crystal & symmetry & system & theory & remark & result & measured \\
\hline
Pr$_{5}$As$_{2}$O$_{10}$Cl & #12 & - & r2SCAN+rVV10 & - & bulk modulus 100 GPa & - \\
Tl$_{2}$Mn(SO$_{4}$)$_{2}$·6H$_{2}$O & #14 & - & r2SCAN+U+rVV10 & - & density 3.80 g/cm³; energy above competing phases -2 meV/atom & density = 3.685 g/cm³ (Tutton salt (schönite type), single crystal, 293 K) \\
Be$_{6}$C$_{2}$O$_{3}$ & #167 & - & DFT (r2SCAN) & - & density 1.38 g/cm³; energy above competing phases 855 meV/atom; cohesive energy 5.12 eV/atom & - \\
Ga$_{2}$V$_{3}$S$_{6}$ & #164 & (0001)-oriented surface & DFT (r2SCAN) & - & surface energy 0.03 J/m² & - \\
CsRb2As & Fm-3m & - & hybrid DFT (HSE06) & - & calculated least direct gap 1.45 eV & - \\
ThZr3Ni2 & Fmm2 & - & DFT (r2SCAN) & - & volume 19.5 Å³ per atom & - \\
CoSnWO$_{6}$ & #3 & - & r2SCAN+U+rVV10 & - & energy of formation -1.95 eV per atom & - \\
FeP$_{3}$N$_{6}$ & #72 & - & r2SCAN+rVV10 & - & net moment 0.00 μB per atom & - \\
RbAgSnBi2 & I4mm & - & r2SCAN+rVV10 & - & density 7.67 g/cm³; energy above competing phases 31 meV/atom; cohesive energy 2.71 eV/atom; states at Fermi level 0.29 per eV per atom & - \\
CuSc$_{2}$TaN$_{4}$ & #14 & - & DFT (r2SCAN) & - & calculated least direct gap 1.39 eV & - \\
BiMnO3 & C2/c & - & hybrid DFT (HSE06) & - & calculated least direct gap 1.41 eV; density 8.44 g/cm³; energy above competing phases 67 meV/atom & band gap = 0.9 eV (monoclinic distorted perovskite, powder, soft X-ray emission and absorption); BiMnO3 (perovskite): density = 8.43 g/cm³ (from unit-cell volume) \\
Zr$_{2}$B$_{2}$N & #166 & - & DFT (r2SCAN) & - & volume 11.0 Å³ per atom & - \\
ScNi$_{3}$B & #221 & - & DFT (r2SCAN) & - & energy of formation -0.41 eV per atom & - \\
BaPbCr$_{2}$O$_{5}$ & #62 & - & PET-OMat, harmonic, on a structure that the potential relaxed and DFT didn't & - & lowest optical phonon at Γ (negative if imaginary) by a learned potential 31 cm⁻¹; highest phonon at Γ without the LO shift by a learned potential 665 cm⁻¹; lowest phonon among the waves that double the cell (negative if imaginary) by a learned potential 19 cm⁻¹; most imaginary phonon (negative, or 0 if there is none) by a learned potential 0 cm⁻¹; top of the phonon spectrum by a learned potential 684 cm⁻¹; mean phonon frequency by a learned potential 283 cm⁻¹ & - \\
orthorhombic PrFeO$_{3}$ & - & - & r2SCAN+U & 4f moments left out & net moment 0.00 μB per atom & - \\
Zn$_{3}$(PO$_{4}$)$_{2}$ (trizinc bis(orthophosphate)) & #14 & - & hybrid DFT (HSE06) & - & calculated band gap 5.53 eV & - \\
Si$_{3}$BP$_{5}$ & #8 & - & r2SCAN+rVV10 & - & net moment 0.00 μB per atom & - \\
V$_{2}$MoSe$_{6}$ & #194 & - & vdW-DF-cx & - & energy of formation -0.71 eV per atom & - \\
RhNb$_{2}$O$_{7}$ & #20 & - & r2SCAN+rVV10 & - & density 5.84 g/cm³; energy above competing phases 63 meV/atom; cohesive energy 6.22 eV/atom; states at Fermi level 0.09 per eV per atom & - \\
zinc blende manganese mononitride & - & j: 0.38, double counting: fixed, bands: pbesol, kelvin: 600 & PBEsol+DMFT at 600 K with J = 0.38 eV and a fixed double counting & - & magnetic ions' share of the states at the poorer edge of the gap by DMFT, taken as 0 if there is no gap or a wide band sets it 0.00 % & - \\
KSrBe$_{2}$(BO$_{3}$)$_{2}$F & #176 & - & hybrid DFT (HSE06) & - & calculated least direct gap 6.91 eV & - \\
Cu$_{2}$TaO$_{4}$ & #2 & - & the learned potential PET-MAD, at its own relaxed structure and not DFT's & - & volume in a learned potential, at its own relaxed structure 13.14 Å³ per atom; formation energy in a learned potential, at its own relaxed structures -1.791 eV per atom; energy above rivals in a learned potential, at its own relaxed structures 67 meV per atom & - \\
CTeO$_{5}$ & #2 & - & r2SCAN+rVV10 & - & volume 12.6 Å³ per atom & - \\
Fe$_{2}$CoGa & #216 & - & DFT (r2SCAN) & - & volume 11.8 Å³ per atom & Fe2CoGa (Fm-3m): volume = 11.99 Å³/atom (diffraction) \\